DFT results

Crystal  Symmetry  System  measured  Functional  Remark  Result
MoFe2ScN  No. 123  -  -  WC  -  computed energy gap 0.00 eV
Si4GePd3  No. 146  -  -  r²SCAN  -  mean atomic volume 15.3 A^3/atom
MgZnAl  No. 189  -  -  r²SCAN  -  electron-phonon resistivity at 300 K 8.2 μΩ cm
ZnBiO2I  No. 107  -  -  r²SCAN  -  electron band mass 0.28 m₀
WMoIrCo  No. 47  -  -  r²SCAN  -  volumetric mass density 15.91 g/cm³; avg. NN distance rNN 2.688 Å; lattice constant a 3.797 Å; b-axis length 3.804 Å; unit-cell edge length c 3.836 Å; average of the 12 shortest interatomic distances from the Co site 2.696 Å
powellite (CaMoO4)  -  -  band gap = 4.5 eV (tetragonal scheelite, single crystal, optical absorption)  HSE  -  computed energy gap 4.88 eV
Sc2InN3  P-3m1  -  -  TM  -  mean atomic volume 11.9 A^3/atom
Na2Pd3Se4  Fmmm  -  -  HISS  -  electron band mass 0.37 m₀
Na2In3BrCl4  C2/m  -  -  HSE  -  computed energy gap 2.58 eV
TiGeAs  No. 107  -  -  PET-OMat-S (machine-learned potential)  -  polycrystalline shear modulus in the Voigt-Reuss-Hill approximation 78.93 GPa; Hill Young's modulus EH 188.6 GPa; elastic stiffness constant C11 182.0 GPa; elastic stiffness constant C12 81.48 GPa; elastic stiffness constant C13 56.40 GPa; elastic stiffness constant C33 176.7 GPa
Cs2AlCl5  No. 123  -  -  mTASK  -  electron band mass 0.80 m₀
AuSbSe2  No. 166  on the lattice of AuIrSe2  -  HSE  -  computed energy gap 0.33 eV
Mo5IrAl2  P-4m2  -  -  GGA-PBEsol  without LO-TO splitting  highest Γ-point phonon frequency 366 1/cm
InGa3BAs5  No. 160  -  -  MACE-MPA-0 (machine-learned potential)  -  mean atomic volume 23.0 A^3/atom
Rb2PdCl2FBr  Amm2  -  -  HSE  -  computed energy gap 3.10 eV
CdIr2Sn2  No. 164  +3% biaxial strain in the (0001) plane, other dimensions held  -  SCAN  -  electronic density of states near the Fermi level (within about 0.2 eV) 0.429 states/eV per atom; E_strain 33.55 meV/atom; average of the two in-plane principal stresses (tension taken as positive) 8.612 GPa
NaCl-type YSb  -  -  -  LAK  -  computed energy gap 0.00 eV
Ga5N2PAs2  No. 160  -  -  r²SCAN  -  electronic density of states near the Fermi level (within about 0.2 eV) 0.068 states/eV per atom
GeSbSe3  No. 148  -  -  MACE-MPA-0+D3(BJ) (machine-learned potential)  -  B0 21 GPa
LaYAuZn  No. 99  -  -  r²SCAN  -  formation energy -0.63 eV atom⁻¹
Sr2CaAg  P4mm  -  -  GGA-PBEsol  doubtful  average Fermi velocity 2.992 10⁵ m/s
MgCaZn3O5  No. 44  -  -  r²SCAN  -  hole effective mass (harmonic mean over directions) 2.063 m₀
TaVGa2  No. 38  -  -  GGA-PBEsol  -  mean atomic volume 15.1 A^3/atom
La2Pd2Ge  No. 71  -  -  GGA-PBEsol  doubtful  directionally averaged bare plasma frequency 2.689 eV